First-principles data

Calculations on WMoSe2S2 in P3m1, no. 156 ((2,2) superlattice) with GFN1-xTB (tight binding) yield an atomic volume of 18.3 A^3/atom.
With DFT (PBEsol), we obtain for Ca2TeSe in P4/nmm (2 + 2 superlattice) a mh* (harmonic average over directions) of 0.328 m_e.
With PBEsol+D3(BJ), we obtain for a 2D sheet of ordered InSe0.5S0.5 (bilayer, 180° twist, S on top of Se) (remark: doubtful) an ionisation energy of 5.72 eV.
With PBEsol+D3, we obtain for a 2D sheet of BiSbSe2Te (bilayer, 0° twist, Se atop Sb) a theoretical direct band gap of 0.660 eV.
Calculations on palladium diarsenide in C2/c, no. 15 with DFT (PBEsol) yield an average distance between Pd and its 4 nearest neighbours of 2.425 angstrom.
Calculations on ordered GeSe0.5S0.5 in Pmc21, no. 26 with rev-vdW-DF2 yield a mh* (harmonic average over directions) of 0.444 m_e.
Experimentally, AgTaO3 (R3c) has a volume of 12.10 Å³/atom (diffraction). Calculations on silver tantalate in R-3c, no. 167 with r2SCAN meta-GGA yield an atomic volume of 12.2 A^3/atom.
Calculations on TaNbCN in Pmm2, no. 25 ((1,1) superlattice) with r2SCAN+SOC yield a N(E) within ~0.4 eV of EF of 0.511 states/eV per atom.
With MS2, we obtain for a sheet of PtS2 (two layers, turned 180°, S over a deeper S) (remark: doubtful) an electron affinity χ of 4.59 eV.
With HSE06@PBE, we obtain for a sheet of Bi2Te3 (two layers, parallel, Te over Bi) a theoretical direct band gap of 1.047 eV.
With r2SCAN meta-GGA, we obtain for YScAlInN4 in Cm, no. 8 ((1,1) superlattice) a crystal density of 5.695 g/cc, an average nearest-neighbour interatomic distance of 2.133 angstrom, a unit cell dimension a of 10.61 angstrom, a b of 3.171 angstrom, a lattice constant c of 5.783 angstrom and a cell angle beta (conventional cell) of 96.22 deg.
Calculations on PtPdSe4 in P2/m, no. 10 with DFT (PBE) yield a N(E) within ~0.4 eV of EF of 0.338 states/eV per atom.
Calculations on Be2Fe2CoNiSi2 in P-4m2, no. 115 ((1,1) superlattice) with DFT-LDA yield a N(E) within ~0.4 eV of EF of 0.363 states/eV per atom.
Experiment gives AlAs (F-43m) a volume of 22.67 Å³/atom (diffraction). Calculations on wurtzite aluminium arsenide with MACE-MPA-0 (machine-learned potential) yield an atomic volume of 23.5 A^3/atom.
With DFT (PBEsol), we obtain for W2HfTiO8 in Pmmm (1 + 1 superlattice) (remark: doubtful: it includes the strain energy of another functional's geometry) a formation energy from the elements of -2.53 eV per atom.
With r2SCAN meta-GGA, we obtain for CdHg2Zn3Se3S3 in Cm, no. 8 ((1,1) superlattice) an effective mass of electrons of 0.08 m_e.
With revTPSS, we obtain for a 2D sheet of germanium carbide (bilayer, 180° twist, C on top of Ge) an electron affinity χ of 2.93 eV.
Calculations on Li4Ag2BiSb in P-4m2, no. 115 ((3,3) superlattice) with DFT (PBEsol) yield a formation energy from the elements of -0.42 eV per atom.
With DFT (PBEsol), we obtain for ordered Hf1.5Zr1.5O in P321, no. 150 ((1,1) superlattice) an atomic volume of 17.0 A^3/atom.
With MACE-MPA-0 (machine-learned potential), we obtain for Mn3Fe3Ge2 in P-6m2 a formation energy from the elements of -0.09 eV per atom.
With LAK, we obtain for K2La2BiSb in Imm2, no. 44 ((1,1) superlattice) (remark: doubtful: it includes the strain energy of another functional's geometry) a formation energy from the elements of -0.57 eV per atom.
Calculations on ZrTiCl2F2 in P-6m2 (1 + 1 superlattice) with SevenNet-l3i5 (machine-learned potential) yield a formation energy from the elements of -1.92 eV per atom.
Calculations on Ga3AlN2P2 in Cm, no. 8 with MACE-MPA-0 (machine-learned potential) yield a bulk modulus B0 of 87 GPa.
Calculations on MgCdSeS in I212121, no. 24 ((1,1) superlattice) with DFT (PBEsol) yield a crystal density of 4.064 g/cc, an average nearest-neighbour interatomic distance of 2.503 angstrom, a unit cell dimension a of 5.862 angstrom, a b of 5.867 angstrom, a lattice constant c of 11.77 angstrom and an average distance between Se and its 4 nearest neighbours of 2.588 angstrom.